formula	symmetry	case	theory	volume per atom [A^3/atom]	observed
AgAuCdGeTe4	I-4	-	GAM	35	-
LaO2	C2/m	-	DFT-r2SCAN	15	-
Hf4TaW3Si4	I-42m	-1.5% isotropic strain within the (001) plane	HISS	17	-
HfIr3	Pm-3m	-	DFT (LDA)	15	volume 15.13 Å³/atom (diffraction)